compound; space group; case; functional; remark; result; expt.
(100) Hf2Ti2BiSb surface; #107; 7.9 Å film; r2SCAN meta-GGA; -; average DOS within approximately ±0.2 eV of the Fermi level 1.108 states/eV per atom; -
GeO; -; S on the O site in a sheet, 1 in 16; r2SCAN+rVV10; -; E_vac − E_VBM 5.87 eV; -
Ta3Nb2VC6; #156; Sc on the Ta site (site 2 of 3), 1 in 12; r2SCAN meta-GGA; -; "unit-cell edge length a 3.136 angstrom; c-axis length 15.29 angstrom; average nearest-neighbor distance at the 6-coordinate dopant site 2.257 angstrom; change in average atomic volume 0.283 %"; -
HfCo2NiSi5; #156; Ge on the Si site (site 5 of 5), 1 in 20; AM05; doubtful: it includes the strain energy of another functional's geometry; substitution energy E_sub 0.57 eV; -
LiTaRuSi; #216; -; HSE06 hybrid DFT; -; calculated bandgap energy 1.14 eV; -
Zr2VCu3; #166; -; optB88-vdW; -; "average DOS within approximately ±0.4 eV of the Fermi level 1.123 states/eV per atom; electron spin polarization in an energy window around EF 0.72 %; largest atomic spin magnetic moment 1.105 μB"; -
HfPt2; -; thin (101)-oriented layer, about 13 Å thick ({301} on the underlying tetragonal axes), with Cu for the outermost Pt; DFT (PBEsol); -; work function Φ 4.35 eV; -
Ca3Ag8; #229; -; r2SCAN meta-GGA; -; unit-cell edge length a 9.915 angstrom; -
Pt4Ag; R-3m; (0001) surface, 11.6 Å film; optPBE-vdW; doubtful: it includes the strain energy of another functional's geometry; surface energy σ 1.64 J/m²; -
La2CuAuIn6; Amm2; -; vdW-DF-cx; -; cell volume per atom 24.4 Å³ per atom; -
Ba3Ta2O7; #139; Y on the Ta site, 1 in 4; HISS; -; average DOS within approximately ±0.4 eV of the Fermi level 0.222 states/eV per atom; -
GdPdSn; #189; -; HSE06 hybrid DFT; -; cell volume per atom 22.1 Å³ per atom; GdPdSn (Pnma): volume 22.08 Å³/atom (diffraction)
CdZn3S2Te2; P3m1; (11-20) surface, 8.3 Å film; HSE06 hybrid DFT; -; surface energy σ 0.23 J/m²; -
Li2SrSe2; P-3m1; -; SG4; -; bulk modulus 39 GPa; -
NaLi2AgI4; #39; -; DFT (PBEsol); -; "unit-cell edge length a 9.267 angstrom; unit cell dimension b 9.340 angstrom; c-axis length 12.87 angstrom; density 3.890 g/cc; mean NN distance 2.784 angstrom; mean interatomic distance between sodium and its 4 nearest neighbouring atoms 3.029 angstrom"; -
ordered FeGa0.5Al0.5; #221; neutral antisite Fe on the Ga sublattice (site 2 of 2), 32-atom cell; DFT (PBEsol); -; "average DOS within approximately ±0.4 eV of the Fermi level 1.113 states/eV per atom; electron spin polarization in an energy window around EF -45.46 %; net spin magnetisation per cell 12.72 μB; largest atomic spin magnetic moment 2.250 μB"; -